| Crystal | Symmetry | Case | observed | Functional | Result |
|---|---|---|---|---|---|
| K₂NaAs | F4̄3m | - | - | DFT-HSE06 | theoretical minimum direct energy gap 1.169 eV |
| Hf₂Co | I4/mcm | - | - | DFT-HSE06 | ΔE_f -0.1 eV atom⁻¹ |
| CsTaF₆ | Fm3̄m | - | - | PBEsol+D3(BJ)-ATM | total (electronic + ionic) dielectric constant 4 |
| Sc₂Ti₄O₁₁ | C2/m | - | - | DFT-HSE06 | theoretical band gap E_g 4.2 eV |
| LiScNiSi | F4̄3m | - | - | WC | theoretical band gap E_g 0.7 eV |
| Ga₂AlNAs₂ | Cm | - | - | DFT-PBEsol | Debye temperature from elastic constants 398.8 K |
| Hf₂ZrSSe₅ | Cm | +2% biaxial strain parallel to (001), zero out-of-plane strain | - | r2SCAN+D3(BJ) | theoretical band gap E_g 0.9 eV |
| PdIn2 | R-3m | - | - | PET-MAD-S 1.6 (machine-learned potential) | average volume per atom 21 Å^3/atom |
| AlB₂N₃ | Cm | pressurized to 5 GPa | - | DFT-HSE06 | theoretical band gap E_g 4.0 eV |
| LaY₃Ag₂ | P4/mmm | - | - | DFT-PBEsol | lattice constant a 3.585 Å; unit-cell parameter c 12.26 Å; crystallographic density D_x 6.550 g/cm^3; average nearest-neighbor distance ⟨d_NN⟩ 3.173 Å; average distance from La to its 12 nearest neighbors 3.601 Å |
| InO | I4/mmm | - | - | DFT-r2SCAN | lattice constant a 3.923 Å; unit-cell parameter c 9.514 Å; crystallographic density D_x 5.935 g/cm^3; average nearest-neighbor distance ⟨d_NN⟩ 2.198 Å; shortest In–neighbor distance in the first coordination shell 2.198 Å; maximum distance from In to its first-shell neighbors 2.198 Å |
| Nb3Ir | Pm-3n | - | volume 16.92 Å³/atom (diffraction) | DFT (LDA) | average volume per atom 16 Å^3/atom |